Computed values

| Formula | Space group | Case | Functional | Remark | Result | observed |
|---|---|---|---|---|---|---|
| Pb2NiMoO6 (lead nickel molybdenum oxide) | Fm-3m, No. 225 | - | PBEsol | - | maximum spin magnetic moment on a single atom 1.585 μ_B | - |
| MnO2 (manganese oxide) | P42nm, No. 102 | under 12 GPa | HSE06 | - | maximum spin magnetic moment on a single atom 2.485 μ_B | MnO2 (rutile, P42/mnm) at ambient pressure: ordered moment 2.34 μB (for Mn, neutron scattering) |
| Mn3ZnSSe3 | Pm, No. 6 | - | PBE | - | maximum spin magnetic moment on a single atom 4.266 μ_B; directionally averaged hole effective mass (harmonic mean) 0.339 m₀ | - |
| Mg2NiAs2O8 | P21/c | - | PBE+U | - | maximum spin magnetic moment on a single atom 1.820 μ_B | - |
| VCuI2F | P2/m, No. 10 | - | r2SCAN | - | maximum spin magnetic moment on a single atom 2.657 μ_B | - |
| CoTiF6 (cobalt titanium fluoride) | Fm-3m, No. 225 | ε_biax = -4.5% in the (001) plane | SCAN | not the ground state | maximum spin magnetic moment on a single atom 2.748 μ_B | - |
| LaGdO2Te | P3m1, No. 156 | - | PW91 | - | maximum spin magnetic moment on a single atom 7.018 μ_B | - |
| BaCoNiF6 (barium cobalt nickel fluoride) | Cc, No. 9 | - | PBE+U | - | maximum spin magnetic moment on a single atom 2.790 μ_B | - |
| MnTc2VO8 (manganese technetium vanadium oxide) | Cmcm, No. 63 | - | PBE+U | - | maximum spin magnetic moment on a single atom 4.400 μ_B | - |
| 4H-BaSrMn2O6 | - | ε_biax = +3% in the (0001) plane | HSEsol | not the ground state | maximum spin magnetic moment on a single atom 2.964 μ_B | - |
| Mn2AsCl | P4mm, No. 99 | ε_biax = +2.4% in the (001) plane | MS2 | - | maximum spin magnetic moment on a single atom 3.829 μ_B | - |
| Ru3O4 | Fd-3m | on the lattice of Fe3O4 | LDA+U | - | maximum spin magnetic moment on a single atom 0.249 μ_B | - |
| InSbNi2O6 | R3, No. 146 | biaxially strained by -3% in the (0001) plane, cell otherwise fixed | PBE+U | - | maximum spin magnetic moment on a single atom 1.661 μ_B | unstrained InSbNi2O6 (trigonal corundum-related Ni3TeO6 type, R3): ordered moment 1.89 μB (for Ni, 1.7 K, neutron powder diffraction) |
| CaRuO2S | P4/mmm, No. 123 | - | WC | doubtful | maximum spin magnetic moment on a single atom 0.000 μ_B | - |
| Li14Mn2O9 (lithium manganese oxide) | P-3, No. 147 | - | PBE+U | - | maximum spin magnetic moment on a single atom 4.460 μ_B | - |
| intermetallic YFe3Ga2 | P6/mmm, No. 191 | - | PBE | - | maximum spin magnetic moment on a single atom 2.050 μ_B | - |
| MnTe2 (manganese telluride) | Pa-3, No. 205 | - | HSE06 | - | maximum spin magnetic moment on a single atom 4.199 μ_B | ordered moment 5 μB (cubic, for Mn, 4.2 K) |
| NaLiCr2F8 (sodium lithium chromium fluoride) | Immm, No. 71 | ε_biax = +1.6% in the (100) plane | PBEsol | - | maximum spin magnetic moment on a single atom 2.324 μ_B; E_strained − E_unstrained 1.762 meV per atom; average in-plane stress (σxx + σyy)/2 (tensile > 0) 1.436 GPa | - |
| RbCuMnS2 (rubidium copper manganese sulfide) | I-4m2, No. 119 | - | mBJ | - | maximum spin magnetic moment on a single atom 4.290 μ_B | - |
| Ge2Mn3O8 | P21/c | - | PBE+U | - | maximum spin magnetic moment on a single atom 4.600 μ_B | - |
| ordered MnSe0.5Te0.5 | P2/m, No. 10 | - | revTPSS | - | maximum spin magnetic moment on a single atom 4.228 μ_B | - |
| AgCrMo2O8 (silver chromium molybdenum oxide) | C2/c, No. 15 | - | PBE+U | - | maximum spin magnetic moment on a single atom 2.910 μ_B | - |
| MnGeO3 | R3c | at 10 GPa | PBEsol+U | not the ground state | maximum spin magnetic moment on a single atom 4.623 μ_B | MnGeO3 (orthopyroxene (enstatite type), Pbca) at ambient pressure: ordered moment 4.27 μB (for Mn, 4.2 K, first Mn sublattice, neutron diffraction) |
| LaPrCl6 | P-6 | +2.4% biaxial strain in the (0001) plane | r2SCAN | - | maximum spin magnetic moment on a single atom 1.856 μ_B | - |
| RbMg3NiF9 (rubidium magnesium nickel fluoride) | P-6c2, No. 188 | - | PBE+U | - | maximum spin magnetic moment on a single atom 1.850 μ_B | - |
| Sr2MoCrO6 | P-1 | - | PBE+U | - | maximum spin magnetic moment on a single atom 2.840 μ_B | - |
| CoNi5O6 (cobalt nickel oxide) | P-3m1, No. 164 | - | HSE06 | - | maximum spin magnetic moment on a single atom 2.646 μ_B | - |
| intermetallic La3Ni2Ga9 | Immm, No. 71 | - | PBE | - | maximum spin magnetic moment on a single atom 0.000 μ_B | - |
| gaspéite (NiCO3) | - | - | r2SCAN | - | maximum spin magnetic moment on a single atom 1.681 μ_B | ordered moment 1.9 μB (for Ni, at 4.5 K, by neutron diffraction, on a powder) |
| BaLaNi2O5 (barium lanthanum nickel oxide) | P4/mmm, No. 123 | - | PBE+U | - | maximum spin magnetic moment on a single atom 1.640 μ_B | - |
| MnCr4O7 (manganese chromium oxide) | Cc, No. 9 | - | PBE+U | - | maximum spin magnetic moment on a single atom 4.520 μ_B | - |
| PtB2CrO6 | R-3, No. 148 | - | r2SCAN | - | maximum spin magnetic moment on a single atom 2.960 μ_B | - |